## W₂Li₂O₇ [P1̄], +2% isotropic strain within the (001) plane
HSE06@PBE results
computed min. direct gap: 5.411 eV
lab value: unstrained W2Li2O7 (P-1): band gap = 4.03 eV (powder, UV-Vis diffuse reflectance)